TiV$_{2}$N (space group P4/nmm); PET-MAD-S 1.6 (machine-learned potential); elastic constant C44 53.06 GPa; Poisson's ratio (Hill average) 0.311; longitudinal speed of sound in a polycrystal 7.108 km/s; transverse speed of sound in a polycrystal 3.725 km/s; elastic Debye temperature 548.5 K
Sc$_{2}$RhZn (space group P4/mmm); PET-OMat-S (machine-learned potential); elastic constant C44 55.33 GPa; Poisson's ratio (Hill average) 0.307; longitudinal speed of sound in a polycrystal 5.079 km/s; transverse speed of sound in a polycrystal 2.679 km/s; elastic Debye temperature 341.6 K
CsRb$_{2}$Ag$_{3}$Bi$_{2}$ (space group R$\bar{3}$m); HSE06 hybrid DFT; elastic constant C44 9.96 GPa; Poisson's ratio (Hill average) 0.282; longitudinal speed of sound in a polycrystal 2.125 km/s; transverse speed of sound in a polycrystal 1.170 km/s; elastic Debye temperature 116.2 K
PtCoNi$_{2}$Si$_{2}$ (space group P4mm); PET-OMat-S (machine-learned potential); elastic constant C44 62.38 GPa; Poisson's ratio (Hill average) 0.345; longitudinal speed of sound in a polycrystal 5.491 km/s; transverse speed of sound in a polycrystal 2.671 km/s; elastic Debye temperature 388.6 K
Ga3B2NP4 (space group R3m); DFT (PBEsol); elastic constant C44 72.76 GPa; Poisson's ratio (Hill average) 0.228; Vickers hardness (empirical estimate) 12.02 GPa; longitudinal speed of sound in a polycrystal 7.374 km/s; transverse speed of sound in a polycrystal 4.378 km/s; elastic Debye temperature 588.7 K
YSeF (space group P4/nmm); SevenNet-0 (machine-learned potential); elastic constant C44 39.04 GPa; Poisson's ratio (Hill average) 0.306; longitudinal speed of sound in a polycrystal 4.898 km/s; transverse speed of sound in a polycrystal 2.589 km/s; elastic Debye temperature 328.8 K
TaMo2N3 (space group P-31m); PET-MAD-S 1.6 (machine-learned potential); elastic constant C44 235.8 GPa; Poisson's ratio (Hill average) 0.252; longitudinal speed of sound in a polycrystal 6.761 km/s; transverse speed of sound in a polycrystal 3.894 km/s; elastic Debye temperature 591.9 K
Al$_{3}$BN$_{2}$P$_{2}$ (space group P3m1); PET-MAD-S 1.6 (machine-learned potential); elastic constant C44 67.93 GPa; Poisson's ratio (Hill average) 0.256; Vickers hardness (empirical estimate) 12.43 GPa; longitudinal speed of sound in a polycrystal 9.324 km/s; transverse speed of sound in a polycrystal 5.339 km/s; elastic Debye temperature 749.9 K
InBiTe$_{2}$ (space group Cm); MACE-MPA-0 (machine-learned potential); elastic constant C44 12.25 GPa; Poisson's ratio (Hill average) 0.296; longitudinal speed of sound in a polycrystal 2.496 km/s; transverse speed of sound in a polycrystal 1.343 km/s; elastic Debye temperature 135.5 K
TaMoSi$_{2}$C$_{4}$ (space group P3m1); PET-OMat-S (machine-learned potential); elastic constant C44 47.27 GPa; Poisson's ratio (Hill average) 0.321; longitudinal speed of sound in a polycrystal 6.848 km/s; transverse speed of sound in a polycrystal 3.518 km/s; elastic Debye temperature 512.4 K
Ti$_{4}$In$_{2}$C (space group I4$_{1}$/amd); PET-OMat-S (machine-learned potential); elastic constant C44 55.36 GPa; Poisson's ratio (Hill average) 0.279; longitudinal speed of sound in a polycrystal 5.602 km/s; transverse speed of sound in a polycrystal 3.103 km/s; elastic Debye temperature 403.9 K
Y$_{3}$Pd$_{2}$ (space group P4/mbm); SevenNet-l3i5 (machine-learned potential); elastic constant C44 14.66 GPa; Poisson's ratio (Hill average) 0.445; longitudinal speed of sound in a polycrystal 3.537 km/s; transverse speed of sound in a polycrystal 1.112 km/s; elastic Debye temperature 130.1 K
CaCo$_{4}$In$_{6}$ (space group I$\bar{4}$2m); SevenNet-0 (machine-learned potential); elastic constant C44 23.94 GPa; Poisson's ratio (Hill average) 0.383; longitudinal speed of sound in a polycrystal 3.325 km/s; transverse speed of sound in a polycrystal 1.446 km/s; elastic Debye temperature 180.0 K
Pd$_{3}$MnS$_{4}$ (space group P4$_{2}$/m); MACE-MPA-0 (machine-learned potential); elastic constant C44 14.77 GPa; highest zone-centre vibration of the computed cell 360.4 cm⁻¹; Poisson's ratio (Hill average) 0.383; longitudinal speed of sound in a polycrystal 4.942 km/s; transverse speed of sound in a polycrystal 2.156 km/s; elastic Debye temperature 275.3 K
tetragonal PbTiO3 (space group P4mm); PET-MAD-S 1.6+D3(BJ) (machine-learned potential); elastic constant C44 56.55 GPa; Poisson's ratio (Hill average) 0.251; longitudinal speed of sound in a polycrystal 4.299 km/s; transverse speed of sound in a polycrystal 2.478 km/s; elastic Debye temperature 352.3 K [observed: C44 65.1 GPa (Brillouin scattering), Poisson's ratio 0.2 (perovskite, ceramic, approximate), Debye temperature 337 K (polycrystal, calorimetric, specific heat)]
MgAgZn$_{2}$ (space group I$\bar{4}$m2); PET-OMat-S (machine-learned potential); elastic constant C44 28.05 GPa; Poisson's ratio (Hill average) 0.352; longitudinal speed of sound in a polycrystal 3.770 km/s; transverse speed of sound in a polycrystal 1.803 km/s; elastic Debye temperature 235.9 K